Calculated properties

bixbyite In2O3 (Ia-3) by r²SCAN+D4 -> average volume per atom 13.0 Å3/atom [lab value: volume = 12.94 Å³/atom (diffraction)]
Sn2Na3ClF6 (R-3c), on the r2SCAN structure by HSE06 -> theoretical electronic band gap 4.23 eV [lab value: optical gap = 3.88 eV (UV-vis-NIR diffuse reflectance edge)]
MgBaF4 (Cmc21) by r²SCAN+rVV10 -> bulk modulus B 61 GPa [lab value: bulk modulus = 60.65 GPa (orthorhombic, 293 K, adiabatic, Hill average of single-crystal constants, ultrasonic pulse)]
Ti3GeC2 MAX phase by OFR2 (remark: the same as without the splitting, since it is a metal in OFR2) -> highest vibrational frequency at Γ including longitudinal-transverse optical splitting 672 1/cm
pyrophanite (TiMnO3) by PBEsol -> lattice parameter a 5.072 Å, unit-cell edge length c 14.081 Å [lab value: a = 5.138, c = 14.282 Å (ilmenite, powder, 300 K, hexagonal setting, joint x-ray and neutron Rietveld refinement)]
Rh2Lu Laves phase by r2SCAN -> formation enthalpy -0.79 eV/atom
scheelite-type WBaO4 (I41/a) by rev-vdW-DF2 -> lattice parameter a 5.635 Å, unit-cell edge length c 12.690 Å [lab value: a = 5.614, c = 12.715 Å (tetragonal)]
Pb5S2I6 (C2/m) by MS2 -> lattice parameter a 14.564 Å, b 4.435 Å, unit-cell edge length c 14.819 Å, beta 98.34 ° [lab value: a = 14.338, b = 4.437, c = 14.552 Å (single crystal, single-crystal X-ray diffraction, on the paper's own axes)]
Ga5Y3O12 (Ia-3d) by PBE0 (remark: of the electrons alone, at long wavelengths) -> optical index n 1.91, n_max − n_min 0.000 [lab value: refractive index = 1.931 (at 696.1 nm, minimum deviation)]
CeNaP2Se6 (P21/c) by HSE06+D3 -> formation enthalpy -0.96 eV/atom
ZnTmCsTe3 (Cmcm) by PBE -> average volume per atom 37.0 Å3/atom [lab value: volume = 34.86 Å³/atom (153 K, diffraction)]
Gd(NO3)(OH)2 (P21) by RPBE (remark: it relaxed far from the starting structure) -> spin moment of gadolinium 6.85 μ_B
NiSc (Pm-3m) by r²SCAN+D4 -> formation enthalpy -0.47 eV/atom [lab value: formation enthalpy = -89.3 kJ/mol (give or take 0.024, by direct synthesis calorimetry)]
Li2GeO3 (Cmc21) by BLYP -> high-frequency dielectric constant ε_∞ 2.99
alpha-BeH2 (Ibam) by PBEsol -> formation enthalpy -0.06 eV/atom [lab value: BeH2 (phase not stated): formation enthalpy = -4.6 kcal/mol, or -0.0665 eV/atom (298.15 K)]
wurtzite CdS (P63mc) by PBEsol -> highest vibrational frequency at Γ including longitudinal-transverse optical splitting 295 1/cm [lab value: zone-centre LO phonon = 307 cm⁻¹ (wurtzite, E1, Raman spectroscopy)]
Bi2Mo2O9 (P21/c) by HSEsol -> high-frequency dielectric constant ε_∞ 4.72
C-type Y2O3, on the r2SCAN structure by r²SCANh -> theoretical minimum vertical gap between the valence and conduction bands 5.50 eV [lab value: band gap = 5.5 eV]
Hg3Cs2S4 (Ibam) by optB86b-vdW -> lattice parameter a 6.270 Å, b 11.726 Å, unit-cell edge length c 14.323 Å [lab value: a = 6.278, b = 11.601, c = 14.431 Å (293 K, diffraction, on the paper's own axes)]
rock-salt MnS by PBE0 -> spin moment of manganese 4.43 μ_B [lab value: ordered moment = 4.54 μB (powder, for Mn, 4.2 K, neutron diffraction)]
Td-WTe2 by vdW-DF-cx (remark: without LO-TO splitting) -> ω_max(Γ) 234 1/cm
orthorhombic PbCl2 by r²SCAN+rVV10 -> theoretical electronic band gap 4.25 eV [lab value: band gap = 4.86 eV (orthorhombic, 5 K, from n=1 and n=2 excitons, assumed hydrogenic, exciton series)]
Sr3Cu2Sc2O5S2 (I4/mmm) by r2SCAN -> theoretical minimum vertical gap between the valence and conduction bands 2.27 eV [lab value: band gap = 3.1 eV]
thenardite (Na2SO4) by PBE+D3 -> average volume per atom 12.6 Å3/atom [lab value: volume = 12.67 Å³/atom (diffraction)]
Be4B (P4/nmm) by PBE -> lattice parameter a 3.349 Å, unit-cell edge length c 7.000 Å [lab value: a = 3.38, c = 7.06 Å (295 K)]
AlCe3 (P63/mmc) by revPBE+D3 -> formation enthalpy -0.10 eV/atom [lab value: formation enthalpy = -22 kcal/mol, or -0.239 eV/atom (298 K)]
Ag2CrO4 (Pnma) by HSE06+D3 (remark: D3 may have made this false) -> theoretical electronic band gap 2.78 eV [lab value: band gap = 1.75 eV]
Al5Er3O12 garnet by revTPSS -> lattice parameter a 11.972 Å [lab value: a = 11.98 Å (garnet)]
CrAs (Pnma) by rev-vdW-DF2 -> isotropic modulus of rigidity 73.4 GPa, isotropic Young's modulus 175 GPa, isotropic Poisson's ratio 0.190, elastic constant C11 182 GPa, elastic constant C12 67.9 GPa, elastic constant C13 63.4 GPa
Ga2Na2GeS6 (Fdd2) by B3LYP -> theoretical minimum vertical gap between the valence and conduction bands 3.88 eV [lab value: band gap = 3.29 eV (orthorhombic)]
Nb6K4O17 (Pna21) by LAK -> theoretical minimum vertical gap between the valence and conduction bands 3.36 eV [lab value: band gap = 3.3 eV (layered photocatalyst)]
perovskite NiKF3 by r2SCAN -> bulk modulus B 91 GPa [lab value: bulk modulus = 83.41 GPa (perovskite, 298 K, isothermal, ultrasonic pulse)]